Computed values

Compound; Space group; System; Theory; Remark; Result; experimental value
galena (lead sulfide); -; -; DFT (PBEsol); -; volume 25.7 Å³ per atom; volume 25.98 Å³/atom (200 K, diffraction)
SbAs3N4; -; atomically thin sheet; DFT (PBE); doubtful; electron affinity 3.10 eV; -
LaPt2GeSi; -; thin (010)-oriented layer, about 11 Å thick ({100} on the underlying tetragonal axes), with Lu for the outermost La; BLYP; -; density of states within about 0.2 eV of the Fermi level 0.496 states/eV per atom; -
gallium aluminum nitride GaAl2N3; P6_3mc, no. 186; Si substitutional on Ga (Si_{Ga}), 25% Si; hybrid DFT (HSE06); -; computed gap between filled and empty levels 0.000 eV; -
2H-NbS2; P63/mmc; sheet, 1 layer; DFT-LDA; -; density of states within about 0.2 eV of the Fermi level 0.921 states/eV per atom; -
(100)-oriented yttrium niobate surface; P2_1, no. 4; 15.6 Å film; DFT (PBE); -; "mean distance to the nearest neighbour 2.002 Å; distance between the film's outermost nuclei 14.91 Å; shortest distance between two atoms 1.825 Å"; -
Sn2S3Te; R-3m; neutral S vacancy, 24-atom cell; DFT (r2SCAN); -; computed gap between filled and empty levels 0.000 eV; -
marcasite-type ruthenium diantimonide; -; neutral interstitial N atom (N_{i}), 24-atom cell, Ru-rich; SevenNet-l3i5 (machine-learned potential); -; formation energy 1.49 eV; -
Ta-W-Mo compound TaWMo; Fmm2, no. 42; (100) slab, 7.9 Å film; DFT (r2SCAN); -; computed band gap 0.00 eV; -
indium aluminum nitride In3AlN4; P3m1, no. 156; C substitutional on N (C_{N}) (site 4 of 4), 1 in 16; DFT-LDA; -; "lattice constant a 3.385 Å; lattice constant c 11.16 Å; mean distance from the doped site to its 4 nearest neighbours 2.122 Å; change in volume per atom 0.373 %"; -
(100)-oriented FeTeS surface; Pmn2_1, no. 31; 5.4 Å film; AM05; doubtful; computed band gap 0.00 eV; -
magnesium cadmium selenide MgCd4Se5; I-4m2, no. 119; (100) slab, 4.3 Å film; PBE+D3(BJ); -; electron affinity 3.41 eV; -
(11-20)-oriented magnesium silicon nitride surface; P3m1, no. 156; 6.2 Å film; HSE06@PBE; -; computed band gap 3.18 eV; bulk MgSiN2 (Pna21): band gap 5.6 eV (X-ray emission and absorption)
In2Ga3As5; R3m; (11-20) surface, 6.3 Å film; DFT (PBE); -; "mean distance to the nearest neighbour 2.517 Å; distance between the film's outermost nuclei 4.897 Å; shortest distance between two atoms 2.460 Å"; -
In4NPAs2; P1; Ge substituting for N, 1 in 4; MACE-MPA-0 (machine-learned potential); -; substitution energy -0.52 eV; -
titanium tantalum niobium carbide TiTaNb2C4; P4mm, no. 99; W substitutional on Nb (W_{Nb}) (site 2 of 2), 1 in 8; DFT (r2SCAN); -; "lattice constant a 3.137 Å; lattice constant c 8.861 Å; mean distance from the doped site to its 6 nearest neighbours 2.200 Å; change in volume per atom -0.623 %"; -
Mg-Ag compound MgAg; Pm-3m, no. 221; (110) slab, 11.4 Å film; DFT-LDA; -; surface energy 1.05 J/m²; -
low cristobalite (silica); -; (001) slab, 21.1 Å film; PBE+D3(BJ); -; computed smallest direct gap 4.063 eV; bulk SiO2 (P42/mnm): optical gap 8.75 eV (single crystal, 290 K, optical absorption threshold)
In4Ga6ScAlN12; Cm, no. 8; -; GFN1-xTB (tight binding); -; "shear modulus (Hill average) 37.99 GPa; Young's modulus (Hill average) 100.0 GPa; highest zone-centre vibration of the computed cell 551.2 cm⁻¹; energy of mixing from In2Ga3AlN6 and In2Ga3ScN6 in the Pm structure 3.093 meV/atom; Poisson's ratio (Hill average) 0.316; longitudinal speed of sound in a polycrystal 5.021 km/s"; -
La-Au-Ag-Al compound La2AuAgAl6; Cmm2, no. 35; -; DFT (PBEsol); -; "lattice constant a 6.121 Å; lattice constant b 6.134 Å; lattice constant c 10.93 Å"; -
(11-20)-oriented Sc2CSe surface; P3m1, no. 156; 3.8 Å film; DFT (PBE); -; surface energy 0.23 J/m²; -
PtSeTe; P3m1, no. 156; neutral Pt antisite on the Se site (Pt_{Se}), 27-atom cell, from the pure elements; SCAN; doubtful: it includes the strain energy of another functional's geometry; formation energy 0.48 eV; -
(010)-oriented MgCd4STe4 surface; Cm, no. 8; 9.1 Å film; DFT (r2SCAN); -; "mean distance to the nearest neighbour 2.667 Å; distance between the film's outermost nuclei 7.443 Å; shortest distance between two atoms 2.483 Å"; -
2H-WTe2; P63/mmc; sheet, 3 layers; GLLB-SC; -; electron effective mass 0.29 electron masses; -